{"compound": "stishovite (SiO2)", "space_group": "P42/mnm", "system": "(001) surface, 9.4 Å film", "method": "DFT-HSE06", "computed VBM–CBM gap [eV]": 4.43, "lab value": "bulk SiO2 (P42/mnm): optical gap 8.75 eV (single crystal, 290 K, optical absorption threshold)"}
{"compound": "RuCo", "space_group": "P-3m1", "system": "(10-10) surface, 9.2 Å film", "method": "DFT-PBEsol", "density of electronic states g(E) within roughly 0.2 eV on either side of the Fermi level [states/eV per atom]": 1.212, "spin polarization near the Fermi level [%]": -12.40, "maximum local spin moment [μB]": 1.796}
{"compound": "orthorhombic HfZr2N3", "space_group": "Immm", "system": "(010)-oriented surface, 9.1 Å thick film", "method": "DFT-PBEsol", "density of electronic states g(E) within roughly 0.2 eV on either side of the Fermi level [states/eV per atom]": 0.415}
{"compound": "hexagonal YPt5", "space_group": "P6/mmm", "method": "DFT-r2SCAN", "a [Å]": 5.318, "lattice parameter c [Å]": 4.427}
{"compound": "tetragonal VMoCo2Si2", "space_group": "P-4m2", "method": "AM05", "maximum local spin moment [μB]": 0.000}
{"compound": "monoclinic In2AlP2As", "space_group": "Cm", "system": "(010)-oriented surface, 10.3 Å thick film", "method": "SCAN", "remark": "doubtful: it includes the strain energy of another functional's geometry", "surface energy per unit area [J m⁻²]": 0.74}
{"compound": "rock-salt TiN", "space_group": "Fm-3m", "system": "Sn substituting for Ti, 1 in 16", "method": "DFT (LDA)", "density of electronic states g(E) within roughly 0.4 eV on either side of the Fermi level [states/eV per atom]": 0.384}
{"compound": "bct Sn", "space_group": "I4/mmm", "system": "(110)-oriented surface, 15.1 Å thick film", "method": "DFT-PBE", "remark": "doubtful", "surface energy per unit area [J m⁻²]": 0.36, "lab value": "Sn (I41/amd): mean surface energy 0.685 J/m² (at the melting point)"}
{"compound": "rhombohedral Ru2Pt", "space_group": "R32", "system": "neutral missing Pt atom, simulation box of 24 atoms", "method": "DFT-r2SCAN", "density of electronic states g(E) within roughly 0.4 eV on either side of the Fermi level [states/eV per atom]": 1.062}
{"compound": "triclinic Hf3ZrTi2N6", "space_group": "P-1", "system": "neutral Ti-on-Hf antisite (site 1 of 2), 24-atom supercell, referenced to the pure elements", "method": "PET-OMAD-S (machine-learned potential)", "energy of formation [eV]": 0.07}
{"compound": "hexagonal ThCd3", "space_group": "P63/mmc", "system": "(0001)-oriented surface, 9.8 Å thick film", "method": "DFT-r2SCAN", "work function φ [eV]": 3.52}
{"compound": "orthorhombic W3MoSi8", "space_group": "Pmmm", "method": "DFT-PBE", "a [Å]": 3.231, "unit cell dimension b [Å]": 6.456, "lattice parameter c [Å]": 7.876}
{"compound": "orthorhombic ScTaGe4", "space_group": "F222", "system": "(110)-oriented surface, 8.8 Å thick film", "method": "DFT-PBEsol", "⟨dNN⟩ [Å]": 2.573, "slab thickness between the outermost nuclei [Å]": 8.136, "shortest interatomic contact [Å]": 2.483}
{"compound": "monoclinic Ge3Si5", "space_group": "Cm", "method": "DFT-PBEsol", "computed widest DOS gap near the Fermi level EF [eV]": 0.210, "computed energy of the lowest unoccupied state relative to the highest occupied state [eV]": 0.210}
{"compound": "rhombohedral InSe", "space_group": "R3m", "system": "2D sheet, layer number N = 1", "method": "PBE+D3(BJ)", "computed VBM–CBM gap [eV]": 1.68, "lab value": "InSe (gamma, layered, R3m): optical gap 1.69 eV (few layers, 3 layers, 300 K, photoluminescence)"}
{"compound": "trigonal Ge3Si", "space_group": "P3m1", "system": "neutral missing Ge atom (site 6 of 6), supercell size: 32 atoms, chemical potential limit: Ge-rich", "method": "DFT-r2SCAN", "remark": "doubtful: it includes the strain energy of another functional's geometry", "energy of formation [eV]": 2.91}
{"compound": "Sn3GeTe3SSe4", "system": "sheet", "method": "DFT (LDA)", "remark": "doubtful", "density of electronic states g(E) within roughly 0.4 eV on either side of the Fermi level [states/eV per atom]": 0.344}
{"compound": "monoclinic ZrTi3O8", "space_group": "P2/m", "system": "neutral missing O atom (site 2 of 4), simulation box of 48 atoms", "method": "r2SCAN+rVV10", "net spin magnetization integrated over the cell [μB]": 2, "maximum local spin moment [μB]": 0.252}
{"compound": "trigonal Sn2Ge7Si3", "space_group": "P3m1", "system": "neutral missing Ge atom (site 3 of 7), simulation box of 36 atoms", "method": "DFT-PBE", "avg. 1NN radial relaxation around the defect (+ outward, − inward) [Å]": -0.318, "max. displacement of host atoms [Å]": 0.744}
{"compound": "Cd2AsBr", "space_group": "R3m", "method": "LAK", "computed VBM–CBM gap [eV]": 0.00}
{"compound": "rhombohedral CuGaPCl", "space_group": "R3m", "system": "(11-20)-oriented surface, 7.7 Å thick film", "method": "DFT-HSE06", "electron affinity χ [eV]": 3.31}
{"compound": "alpha-SnO", "system": "2D sheet, 4L", "method": "LDA (VWN)", "computed VBM–CBM gap [eV]": 0.34, "lab value": "SnO (P4/nmm): optical gap 4.2 eV (nanostructure, 1 layer, electron energy-loss onset)"}
{"compound": "Ta2C", "system": "thin (10-10)-oriented layer, thickness ≈ 8 Å, Nb substituted for the outermost Ta", "method": "DFT-PBEsol", "⟨dNN⟩ [Å]": 2.136, "height difference Δz between the highest and lowest atoms [Å]": 6.695, "shortest interatomic distance between a substituted site and the remainder of the film [Å]": 2.091}
{"compound": "orthorhombic PbBr2", "space_group": "Cmce", "method": "rev-vdW-DF2", "remark": "doubtful: a label or description may not fit the structure that was computed", "volume [Å³ per atom]": 36.5, "lab value": "PbBr2 (Pnma): volume 30.32 Å³/atom (diffraction)"}
{"compound": "orthorhombic TiSi", "space_group": "Cmmm", "system": "(010)-oriented surface, 8.2 Å thick film", "method": "DFT (LDA)", "remark": "doubtful: it includes the strain energy of another functional's geometry", "surface energy per unit area [J m⁻²]": 1.52}
{"compound": "ilmenite-type MgGeO3", "system": "(10-11)-oriented surface, 8.2 Å thick film", "method": "MACE-MPA-0 (machine-learned potential)", "surface energy per unit area [J m⁻²]": 1.53}
{"compound": "tetragonal YLuB4C4", "space_group": "P4/m", "system": "neutral Y-on-Lu antisite, simulation box of 40 atoms", "method": "r2SCAN+rVV10", "density of electronic states g(E) within roughly 0.4 eV on either side of the Fermi level [states/eV per atom]": 0.160}
{"compound": "tetragonal Na2Ti2Sb2O", "space_group": "I4/mmm", "system": "Na-site Mg, 10% Mg-doped", "method": "vdW-DF-C09", "density of electronic states g(E) within roughly 0.4 eV on either side of the Fermi level [states/eV per atom]": 0.487}
{"compound": "rhombohedral KBe2BO3F2", "space_group": "R32", "system": "B-site Si, 1-in-4 replacement", "method": "DFT-PBEsol", "a [Å]": 4.477, "lattice parameter c [Å]": 19.02, "doped-site bond distance d_avg, averaged over the 3 nearest neighbours [Å]": 1.638, "relative change in mean atomic volume [%]": 3.235}
{"compound": "tetragonal SnIrO4", "space_group": "I41md", "method": "DFT-PBE", "remark": "doubtful", "density of electronic states g(E) within roughly 0.4 eV on either side of the Fermi level [states/eV per atom]": 0.401}
{"compound": "monoclinic HfSnGe2O8", "space_group": "Cm", "method": "DFT-r2SCAN", "remark": "doubtful: it includes the strain energy of another functional's geometry", "E_f [eV atom⁻¹]": -2.29}
{"compound": "monoclinic SnGe2N4", "space_group": "P21/m", "method": "DFT-r2SCAN", "computed widest DOS gap near the Fermi level EF [eV]": 1.603, "computed energy of the lowest unoccupied state relative to the highest occupied state [eV]": 1.603}